First-principles data

Q: What does HSE06 hybrid DFT give for ordered Sr0.5Ca0.5O2 in I41/amd?
A: The calculated E_gap is 4.7 eV.

Q: What does r2SCAN, from the optical spectrum give for CdNa7BC57 in P1?
A: The intraband plasma frequency is 2.96 eV.

Q: What does r2SCAN+rVV10 give for NaCN in Imm2?
A: The E_f is -0.3 eV atom⁻¹.
In the lab, NaCN (Fm-3m) shows a formation enthalpy of -87.5 kJ/mol (298 K).

Q: What does r2SCAN+D4 give for WSCl4 in I4?
A: The ferroelectric double-well depth is 159.3 meV atom⁻¹ and the polarization switching barrier is 159.3 meV atom⁻¹.

Task: estimate the r2SCAN meta-GGA result for NbCrN2 in P63/mmc.
Answer: volume per atom 10 A^3/atom

Q: What does r2SCAN+rVV10 give for La2CBr2 in P-3m1?
A: The mass per unit volume is 5.29 g/cc and the cohesive energy is 5.22 eV atom⁻¹.

Q: What does r2SCAN meta-GGA give for CaCl2-type CaBr2 in Pnnm?
A: The volume per atom is 33 A^3/atom.
Experiment gives it a volume of 32.74 Å³/atom (diffraction).

Task: estimate the r2SCAN+rVV10 result for ZnCa2N2 in I4/mmm.
Answer: calculated E_gap 0.9 eV
Measurements on ZnCa2N2 (I4/mmm) find an optical gap of 1.6 eV (roughly, an indirect gap, at 300 K, by diffuse reflectance, on a polycrystal).

Q: What does DFT (PBEsol) give for ThGe in Fm-3m?
A: The PBEsol (∂P/∂T)_V at 300 K is 1.94 MPa/K.

Q: What does r2SCAN meta-GGA give for PtW3 in P21/m?
A: The total magnetic moment per atom is 0.0 μ_B/atom.

Task: estimate the r2SCAN+rVV10 result for Zr2BN in R-3m.
Answer: E_f -1.4 eV atom⁻¹

Task: estimate the r2SCAN+rVV10 result for CaSrIBr3 in Pc.
Answer: maximum thickness-mode coupling k_t² for longitudinal bulk acoustic waves 3.8 %, highest longitudinal piezoelectric charge constant 13.8 pC/N, maximum longitudinal piezoelectric stress coefficient 0.36 C m⁻², highest e31,f of a substrate-clamped film 0.34 C m⁻², maximum piezoelectric voltage constant g33 161.2 mV m/N and (e31,f²/ε)_max 1.3 GPa

Q: What does r2SCAN meta-GGA give for dolomite-type SrSnB2O6?
A: The total (electronic + ionic) dielectric constant is 9.

Q: What does DFT (PBE) give for Fe2CaP2 in I4/mmm?
A: The volume per atom is 15 A^3/atom.
In experiments on it, the volume is 14.84 Å³/atom (diffraction).

Task: estimate the r2SCAN, averaged at 300 K result for TlSbS2 in C2/c.
Answer: ⟨mh*⟩ 0.55 m₀

Q: What does DFT (PBEsol) give for TiMgLa2O6 in P21/m (remark: without LO-TO splitting)?
A: The highest-frequency Γ mode without LO–TO splitting is 708 cm⁻¹.
Experiment gives TiMgLa2O6 (P21/c) a highest zone-centre phonon of 722.2 cm⁻¹ (powder, Raman).

Task: estimate the DFT (PBEsol) result for CuNiSrGe in R3m.
Answer: volume per atom 19 A^3/atom

Task: estimate the r2SCAN+rVV10 result for ZnKSb in P63/mmc.
Answer: Sb EFG Vzz -11.23 10²¹ V/m², EFG asymmetry parameter η at Sb 0.00 and ¹²¹Sb NQR frequency ν2 (±3/2 ↔ ±5/2) 44.25 MHz

Task: estimate the anisotropic Eliashberg theory in r2SCAN result for TlCu2Sc in Fm-3m.
Answer: Tc within anisotropic Migdal-Eliashberg theory at the r2SCAN level 0.0 K

Q: What does r2SCAN meta-GGA give for YNiAl4 in Cmcm?
A: The lowest principal value of ρe-ph at 300 K from the r2SCAN functional is 12.02 μΩ·cm, the maximum-to-minimum directional resistivity ratio from the r²SCAN functional is 3.3, the electrical resistivity due to phonon scattering at 77 K, calculated with Ziman's formula and the r2SCAN functional is 2.15 μΩ·cm, the temperature coefficient of the phonon-limited resistivity at 300 K is 0.383 % per K, the Drude momentum relaxation time at T = 300 K calculated with r²SCAN is 14.2 fs and the plasma energy ħω_p (r2SCAN) is 4.40 eV.

Q: What does r2SCAN meta-GGA give for Ni4Ba3P4H2 in P4/mmm?
A: The E_f is -0.8 eV atom⁻¹.

Q: What does r2SCAN, from the optical spectrum give for HfScN2 in R-3m?
A: The intraband plasma frequency is 6.78 eV.

Task: estimate the r2SCAN+rVV10 result for SbBr3 in P63/mcm.
Answer: E_f -0.6 eV atom⁻¹
When SbBr3 (orthorhombic) is measured, the formation enthalpy is -259.4 kJ/mol (298 K).

Q: What does r2SCAN meta-GGA give for Nb3As2Se5 in I4mm?
A: The E_f is -0.8 eV atom⁻¹.